{"formula": "InI", "sg": "Cmcm, No. 63", "xc": "DFT (PBEsol)", "lattice constant a [Å]": 4.740, "lattice constant b [Å]": 12.458, "lattice constant c [Å]": 4.689, "observed": "a = 4.75, b = 12.76, c = 4.91 Å (diffraction, on the paper's own axes)"}
{"formula": "HfAg", "sg": "P4/nmm, No. 129", "xc": "DFT (PBEsol)", "lattice constant a [Å]": 3.395, "lattice constant c [Å]": 6.519}
{"formula": "rock-salt AgBr", "sg": "Fm-3m", "xc": "DFT-LDA", "lattice constant a [Å]": 5.585, "observed": "a = 5.77 Å (sodium chloride structure, 298 K)"}
{"formula": "D022 VNi₃", "xc": "HSEsol", "lattice constant a [Å]": 3.450, "lattice constant c [Å]": 7.081, "observed": "a = 3.55 Å (TiAl3 type (DO22))"}
{"formula": "CsCl-type CsBr", "xc": "r2SCAN+D4", "lattice constant a [Å]": 4.303, "observed": "a = 4.286 Å (CsCl type, 298 K)"}
{"formula": "C15 LaPt2", "sg": "Fd-3m", "xc": "r2SCAN+D3", "lattice constant a [Å]": 7.781, "observed": "a = 7.755 Å (diffraction)"}
{"formula": "AuI", "sg": "P4₂/ncm, No. 138", "xc": "r2SCANh", "lattice constant a [Å]": 4.462, "lattice constant c [Å]": 14.156, "observed": "a = 4.35, c = 13.73 Å (tetragonal, powder)"}
{"formula": "Cd2SiO4", "sg": "Fddd", "xc": "PBE+D3", "lattice constant a [Å]": 6.046, "lattice constant b [Å]": 9.871, "lattice constant c [Å]": 11.911, "observed": "a = 6.011 Å (single crystal, single-crystal X-ray diffraction, on the paper's own axes)"}
{"formula": "Heusler alloy Ru₂TiGe", "xc": "HSE06+D3", "lattice constant a [Å]": 5.939, "observed": "a = 6.034 Å (polycrystal, 300 K, powder X-ray diffraction)"}
{"formula": "matlockite-type BiOCl", "xc": "r2SCAN+D4", "lattice constant a [Å]": 3.888, "lattice constant c [Å]": 7.430, "observed": "a = 3.891, c = 7.369 Å (diffraction)"}
{"formula": "B33 HfPt", "sg": "Cmcm, No. 63", "xc": "r2SCAN+D4", "lattice constant a [Å]": 3.371, "lattice constant b [Å]": 10.302, "lattice constant c [Å]": 4.273}
{"formula": "TlBiTe2", "sg": "R-3m", "xc": "hybrid DFT (HSE06)", "lattice constant a [Å]": 4.537, "lattice constant c [Å]": 23.758, "observed": "a = 4.509, c = 23.13 Å (F5_1)"}
{"formula": "MgTa₂O₆", "sg": "P4₂/mnm, No. 136", "xc": "r2SCAN0", "lattice constant a [Å]": 4.696, "lattice constant c [Å]": 9.156, "observed": "a = 4.719, c = 9.2 Å (trirutile)"}
{"formula": "Cr5Si3", "sg": "I4/mcm", "xc": "SCAN", "lattice constant a [Å]": 9.156, "lattice constant c [Å]": 4.635, "observed": "a = 9.19 Å (tI32)"}
{"formula": "C14 HfAl2", "sg": "P63/mmc", "xc": "r2SCAN+D3", "lattice constant a [Å]": 5.208, "lattice constant c [Å]": 8.603, "observed": "a = 5.241, c = 8.674 Å (powder X-ray diffraction)"}
{"formula": "Re₂Al", "sg": "I4/mmm, No. 139", "xc": "vdW-DF2", "lattice constant a [Å]": 3.055, "lattice constant c [Å]": 9.812, "observed": "a = 2.98, c = 9.58 Å (powder)"}